DFT results

Calculations on Ba2CoNbO6 [P4/mmm] with GGA-PBE yield an E_f of -2.4 eV atom⁻¹.

With HSE06@PBE, we obtain for CaGa2P2 [P6_3/mmc] (+0.8% biaxial strain in the (0001) plane) a calculated smallest valence-to-conduction band gap at the same k-point of 1.150 eV.

With SevenNet-0 (machine-learned potential), we obtain for Sn3Ge8Si3 [Cm] (+2.25% uniaxial strain along [001]) an elastic strain energy of 1.646 meV per atom and a σ (uniaxial, tension positive) of 0.949 GPa.

With revPBE, we obtain for ordered Si0.625Ge0.375 [P-43m] (-1.2% biaxial strain in the (111) plane) a CBM effective mass of 0.32 m₀.

Calculations on ScAg [Pm-3m] (on the lattice of LaAg) with PW91 yield an electronic DOS in a window of about ±0.2 eV centered on the Fermi energy of 1.207 states/eV per atom.

Calculations on NiAs-type MgTe [P6_3/mmc] (at 3 GPa) with PBE+D3 yield a V/N of 25 A^3/atom. In the lab, MgTe (P63mc) at ambient pressure shows a volume of 32.42 Å³/atom (diffraction).

With PBE+U, we obtain for In2Cr2O7 [R-3m] a maximum spin magnetic moment on a single atom of 2.940 μB.

Calculations on In2GaAlO6 [R3] with GGA-PBE yield a V/N of 11 A^3/atom.

Calculations on Mn2Te3 [R-3c] (-0.8% biaxial strain in the (0001) plane) with WC yield an electronic DOS in a window of about ±0.2 eV centered on the Fermi energy of 0.742 states/eV per atom and a maximum spin magnetic moment on a single atom of 2.691 μB.

With HSE, we obtain for ordered In0.75Ga0.25P [Pmm2] (on the lattice of In3GaAs4) a calculated energy gap of 1.0 eV. Measurements on In0.75Ga0.25P (P63mc) find a band gap of 1.6 eV (nanostructure, 10 K, photoluminescence assigned to band-to-band emission).

With GGA-PBEsol, we obtain for InAlPAs [Pmm2] a maximum first-shell P–neighbour separation r_max of 2.544 Å.

With LAK, we obtain for Na2Pt [P6_3/mmc] (+1.5% biaxial strain in the (10-10) plane) an elastic strain energy of 0.968 meV per atom and an average in-plane normal stress (+ tensile, − compressive) of 0.979 GPa.

Calculations on Mg2Sn2As3 [R3m] with GGA-PBE yield an electronic DOS in a window of about ±0.2 eV centered on the Fermi energy of 0.315 states/eV per atom.

With GGA-PBE, we obtain for KSrTiBiO6 [F-43m] a V/N of 14 A^3/atom.

With GW (G₀W₀@PBE), we obtain for ordered ZnS0.5Se0.5 [P-4m2] a calculated energy gap of 2.5 eV.

With GGA-PBE, we obtain for ScBi2FeO6 [R3] (+0.5% biaxial strain in the (0001) plane) a relative change in the (0001) interplanar spacing of -0.310 %.

Calculations on ordered LiTa0.5Nb0.5O3 [R3] with PET-OMat-S (machine-learned potential) yield a V/N of 11 A^3/atom.

With PBE+D3(BJ), we obtain for 3R-WS2 [R3m] (-1% uniaxial strain along [0001]) a harmonic mean of the directional hole effective masses of 0.592 m₀, an elastic strain energy of 0.420 meV per atom and a σ (uniaxial, tension positive) of -0.637 GPa. When WS2 (single layer, P63/mmc) is measured, the hole mass is 0.39 m_e (monolayer, film, 300 K, parabolic fit of ARPES bands).

With GGA-PBEsol, we obtain for TaCu [R-3m] (+2.25% biaxial strain in the (0001) plane, other dimensions held) an electronic DOS in a window of about ±0.2 eV centered on the Fermi energy of 0.767 states/eV per atom, an average band velocity magnitude at E_F of 5.115 10⁵ m/s and an average in-plane normal stress (+ tensile, − compressive) of 8.687 GPa.

Calculations on Hf2Si4C5 [R-3m] with rVV10 (remark: doubtful) yield a unit-cell parameter c of 46.27 Å.

Calculations on ordered KCl0.75Br0.25 [R-3m] (+1% biaxial strain in the (0001) plane) with GGA-PBEsol (remark: without LO-TO splitting) yield a highest phonon wavenumber at q = 0 (without LO–TO splitting) of 184 1/cm.

Calculations on Nb3RuCN2 [I4mm] (at 6 GPa) with rVV10 yield a V/N of 12 A^3/atom.

Calculations on GeC3O8 [C2] with GGA-PBEsol yield an isotropic aggregate V_S of 4.573 km/s and a Debye temperature derived from elastic moduli of 723.6 K.

With PET-MAD-S 1.6 (machine-learned potential), we obtain for Tl4AgScH8 [Cmmm] a softest optical mode frequency at q = 0 (negative if unstable) of -492.0 1/cm.